AgCs$_{3}$Te (P6$_{3}$/m)
functional: DFT-PBEsol
remark: doubtful
density of states within about 0.2 eV of the Fermi level: 0.345 states/eV per atom

Ga$_{4}$Ag$_{2}$YCa (Amm2)
functional: HISS
density of states within about 0.2 eV of the Fermi level: 0.241 states/eV per atom

manganese phosphide (Cmcm)
functional: SCAN+rVV10
density of states within about 0.2 eV of the Fermi level: 0.632 states/eV per atom
mean Fermi velocity: 2.044 10⁵ m/s

Ag$_{2}$Ti (P6/mmm)
functional: BEEF-vdW
density of states within about 0.2 eV of the Fermi level: 0.974 states/eV per atom
mean Fermi velocity: 3.380 10⁵ m/s
shear modulus (Hill average): 32.17 GPa
Young's modulus (Hill average): 86.84 GPa
elastic constant C11: 158.7 GPa
elastic constant C12: 89.66 GPa

Sn$_{2}$Mn$_{3}$VC$_{2}$ (P3m1), on the lattice of VMn3Ga2C2
functional: DFT-PBEsol
remark: doubtful
density of states within about 0.2 eV of the Fermi level: 0.557 states/eV per atom
spin polarisation near the Fermi level: -21.33 %
largest spin moment on one atom: 1.518 μB

NiSr$_{2}$O$_{3}$ (Immm)
functional: optPBE-vdW
density of states within about 0.2 eV of the Fermi level: 0.306 states/eV per atom
spin polarisation near the Fermi level: -23.59 %
largest spin moment on one atom: 0.138 μB

TaZrC (P2$_{1}$/m)
functional: vdW-DF2
density of states within about 0.2 eV of the Fermi level: 0.814 states/eV per atom

τ-MnAl (P4/mmm), -0.5% uniaxial strain along [100]
functional: r2SCAN+SOC
density of states within about 0.2 eV of the Fermi level: 0.505 states/eV per atom
largest spin moment on one atom: 2.850 μB
largest orbital moment on one atom, in size: 0.012 μB
expt.: unstrained MnAl (τ, P4/mmm): ordered moment 1.94 μB (for Mn)

PtMn$_{3}$ (Pm$\bar{3}$m), +3% biaxial strain in the (110) plane, other dimensions held
functional: DFT-PBEsol
remark: doubtful
density of states within about 0.2 eV of the Fermi level: 0.641 states/eV per atom
mean Fermi velocity: 3.684 10⁵ m/s
spin polarisation near the Fermi level: -14.86 %
largest spin moment on one atom: 2.730 μB
energy relative to the unstrained cell: -127.1 meV/atom
mean in-plane stress, positive in tension: 5.231 GPa
expt.: PtMn3 (Pm-3m): ordered moment 3 μB (for Mn, give or take 0.3, at 77 K, by neutron diffraction, on a powder)

BiAuAs (P3m1)
functional: rMS-RPBEl
density of states within about 0.2 eV of the Fermi level: 0.461 states/eV per atom
mean Fermi velocity: 8.874 10⁵ m/s

indium(I) sulfide (Cmcm), -4.5% biaxial strain in the (001) plane
functional: optB86b-vdW
density of states within about 0.2 eV of the Fermi level: 0.232 states/eV per atom

Cu$_{2}$WTiGe$_{4}$ (P4mm)
functional: DFT-r2SCAN
density of states within about 0.2 eV of the Fermi level: 0.290 states/eV per atom

Ni$_{2}$HfP$_{2}$ (P$\bar{3}$m1)
functional: WC
remark: doubtful: the average over energy may be far from the value at the Fermi level itself, and can even change the other way
density of states within about 0.2 eV of the Fermi level: 0.736 states/eV per atom

GeSc2STe3 (R3m), +0.5% biaxial strain in the (0001) plane
functional: DFT-r2SCAN
density of states within about 0.2 eV of the Fermi level: 0.247 states/eV per atom

Rh$_{6}$ZrHf (P4/mmm)
functional: rev-vdW-DF2
density of states within about 0.2 eV of the Fermi level: 0.853 states/eV per atom

PtLaP (P$\bar{6}$m2)
functional: DFT-r2SCAN
density of states within about 0.2 eV of the Fermi level: 0.378 states/eV per atom
mean Fermi velocity: 3.200 10⁵ m/s

HfIr2Ga (I4/mmm), -2.4% biaxial strain in the (001) plane, other dimensions held
functional: DFT-PBEsol
density of states within about 0.2 eV of the Fermi level: 0.247 states/eV per atom
mean Fermi velocity: 8.565 10⁵ m/s
energy relative to the unstrained cell: 30.74 meV/atom
mean in-plane stress, positive in tension: -14.01 GPa

Sn$_{4}$Au$_{2}$Pd (R$\bar{3}$m)
functional: DFT-r2SCAN
density of states within about 0.2 eV of the Fermi level: 0.402 states/eV per atom

TiIrRhIn (I-4m2)
functional: DFT (LDA)
density of states within about 0.2 eV of the Fermi level: 0.301 states/eV per atom
mean Fermi velocity: 6.398 10⁵ m/s

Rh$_{3}$RuMo$_{2}$Si$_{2}$ (I4mm)
functional: vdW-DF2
density of states within about 0.2 eV of the Fermi level: 0.498 states/eV per atom

Sr2ScO4 (I4/mmm)
functional: DFT (LDA)
remark: doubtful: the average over energy may be far from the value at the Fermi level itself, and can even change the other way
density of states within about 0.2 eV of the Fermi level: 1.211 states/eV per atom

AlPN2 (P-4m2), on the lattice of AlBN2
functional: DFT (LDA)
density of states within about 0.2 eV of the Fermi level: 0.335 states/eV per atom

MnCa$_{2}$O$_{3}$ (Immm)
functional: BEEF-vdW
density of states within about 0.2 eV of the Fermi level: 0.171 states/eV per atom
spin polarisation near the Fermi level: -20.00 %
largest spin moment on one atom: 3.249 μB

PtTa (Pmma)
functional: DFT (LDA)
density of states within about 0.2 eV of the Fermi level: 0.817 states/eV per atom
mean Fermi velocity: 3.937 10⁵ m/s